First-principles data

* Au2PSe4 (I-42m, No. 121): HSE06 calculated E_gap 0.0 eV
* C3N2Zr6 (C2/m, No. 12): PBEsol volume 14 A^3/atom
* HgS3Zn2 (C2, No. 5): PBEsol ΔEf -0.5 eV per atom
* AtH2Li3 (I4/mmm, No. 139): EV93 mean clamped-ion dielectric constant 4.605, mean long-wavelength refractive index 2.146, signed birefringence (nε − nω) 0.001
* fct FePt, at 6 gigapascals: PBEsol average DOS within approximately ±0.2 eV of the Fermi level 0.632 states/eV per atom, mean carrier speed at the Fermi energy 5.192 10⁵ m/s, spin polarization near EF -29.47 %, maximum atom-resolved spin moment 2.850 μB; vs measured: FePt (P4/mmm): ordered moment 2.8 μB (for Fe, by neutron diffraction, on a bulk sample)
* Ag2La2SiZn (P3m1, No. 156): PET-OMat-S (machine-learned potential) (remark: without LO-TO splitting) highest phonon wavenumber at q = 0 (without LO–TO splitting) 243 cm^-1
* Pd7In (I4/mmm): PET-OMAD-S (machine-learned potential) (remark: without LO-TO splitting) highest phonon wavenumber at q = 0 (without LO–TO splitting) 220 cm^-1
* CdMgS3SeZn2 (Cm, No. 8): PBEsol me* 0.16 m₀
* TiZrGeSe6 (R3): r²SCAN average DOS within approximately ±0.2 eV of the Fermi level 0.247 states/eV per atom
* ClO2Rb (Cmcm, No. 63), -0.5% isotropic strain within the (001) plane: r²SCAN (remark: without LO-TO splitting) highest phonon wavenumber at q = 0 (without LO–TO splitting) 829 cm^-1
* As3Be2PSn2 (C2, No. 5), +1.5% isotropic strain within the (001) plane: PBEsol lowest Γ-point phonon frequency excluding acoustic modes (imaginary reported as negative) 81.04 cm^-1
* CaLa2Ru (P4/mmm, No. 123): LAK (remark: doubtful) mean carrier speed at the Fermi energy 2.636 10⁵ m/s
* AlInScSn (Pmmm, No. 47): HSE06 calculated E_gap 0.0 eV
* CCdN2 (R-3m, No. 166): PBEsol calculated minimum direct band gap 2.361 eV
* Fr2MnI6 (Fm-3m): HSE06 calculated E_gap 0.3 eV
* CaMgS2 (Cmcm, No. 63): PET-OMAD-S+D3(BJ) (machine-learned potential) lowest Γ-point phonon frequency excluding acoustic modes (imaginary reported as negative) 92.00 cm^-1